First-principles data

Experiment gives Au (Fm-3m) a volume of 16.96 Å³/atom (diffraction). Within EAM (force field), Au in Fm-3m is found to have an average volume per atom of 17.0 Å³ per atom.

Measurements on RuO4 (C2/c) find a formation enthalpy of -0.497 eV/atom (monoclinic, 298 K). Within LDA, ruthenium tetroxide (RuO4) in C2/c is found to have a formation energy of -0.99 eV/atom.